Computed values

Experimentally, the (110) surface of GaP (F-43m) has an electron affinity of 3.74 eV ((110) face, photoemission ionisation energy less the band gap). When zinc-blende GaP (110) (F-43m) (9.6 Å film) is calculated with DFT-PBE, the electron affinity χ is 4.29 eV. When rhombohedral InBP2 (11-20) (R3m) (5.4 Å film) is calculated with DFT (LDA), the electron affinity χ is 4.33 eV. We ran DFT-r2SCAN on rhombohedral Mg3ZnO4 (11-20) (R-3m) (6.0 Å film) and found that its VBM depth below vacuum is 4.95 eV. When Li replacing Cu (Li_Cu) in tetragonal BaYCu2O5 (P4/mmm) (1 in 8) is calculated with SCAN, the DOS near EF (about ±0.4 eV) is 0.413 states/eV per atom. When B replacing C (B_C) (site 3 of 6) in trigonal TaSi5C6 (P3m1) (1 in 24) is calculated with DFT-PBE, the lattice constant a is 3.147 Å, the unit-cell edge length c is 15.74 Å, the mean distance between the dopant and its 4 nearest neighbours is 1.941 Å and the ΔV/V (per-atom volumes) is 0.924 %. As measured, CaSO4 (orthorhombic, Cmcm) has a density of 2.96 g/cm³ (298 K). When cubic CaSO4 (F-43m) is calculated with DFT-PBEsol, the lattice constant a is 8.475 Å, the ρ_calc is 1.486 g/cm3, the mean distance to the closest neighbouring atom is 1.600 Å and the smallest interatomic separation is 1.483 Å. We ran DFT-r2SCAN on orthorhombic Ti2PtNiSi2 (Pmn21) and found that its lattice constant a is 3.717 Å, its unit cell dimension b is 6.240 Å, its unit-cell edge length c is 7.193 Å, its ρ_calc is 8.075 g/cm3, its mean distance to the closest neighbouring atom is 2.432 Å and its smallest interatomic separation is 2.347 Å. When orthorhombic FePd3 (Pmmm) is calculated with MEAM (force field), the isotropic shear modulus μ (Hill approximation) is 45.57 GPa and the VRH Young's modulus is 125.6 GPa.